DFT results

Compound; Symmetry; measured; Theory; Atomic volume [Å3/atom]
half-Heusler YNiSb; -; volume = 20.96 Å³/atom (diffraction); HSEsol; 20
LiBaAs; P-6m2, no. 187; -; HSEsol; 26
Ba3Ca2O5; C2/m; -; r²SCAN; 18
RbPoO3; Pm-3m, no. 221; -; r²SCAN; 16